Crystal	Space group	System	Theory	Remark	Result	expt.
Pb2FeNbO6	P4/mmm, No. 123	-	HSE06	-	formation energy per atom -1.8 eV/atom	-
InGaB3P5	Cm, No. 8	-	HSE06	-	calculated direct band gap 1.076 eV; harmonic mean of the directional hole effective masses 0.335 m_e	-
Rb2TaSCl5	I4mm	-	OFR2	doubtful	harmonic mean of the directional hole effective masses 1.596 m_e	-
Mg3Ir2RhSi3	P-62m, No. 189	-	LDA	-	formation energy per atom -0.6 eV/atom	-
InSbS4	P2/m	-	HSE06+D3	-	lowest zone-center optical phonon frequency (negative if imaginary) 73.10 cm⁻¹	-
PbCd4Te4Se	Imm2, No. 44	-	r2SCAN	-	average distance from Se to its 4 nearest neighbors 2.802 Å	-
wurtzite gallium phosphide	P63mc, No. 186	-	HSE06	-	calculated bandgap energy 2.2 eV	GaP (P63mc): band gap 2.19 eV (nanostructure, film, 10 K, photoluminescence excitation)
Cs2Cd2SSe2	C2/m	+2% biaxial strain in the (100) plane, other dimensions held	HSE06	-	lowest zone-center optical phonon frequency (negative if imaginary) 28.03 cm⁻¹	-
ScInAl2N4	C2/m, No. 12	at a pressure of 2 GPa	TASK	-	calculated bandgap energy 2.8 eV	-
Au2In2SnSb	R3m, No. 160	-	HSE06	-	calculated bandgap energy 0.0 eV	-
MgYAu2Hg2	P-3m1, No. 164	keeping the MgYAu2Zn2 lattice	mBEEF	-	density of states within about 0.2 eV of the Fermi energy 0.374 states/eV per atom	-
PtPd2	Cmcm, No. 63	keeping the PtNi2 lattice	rev-vdW-DF2	-	density of states within about 0.2 eV of the Fermi energy 1.462 states/eV per atom	-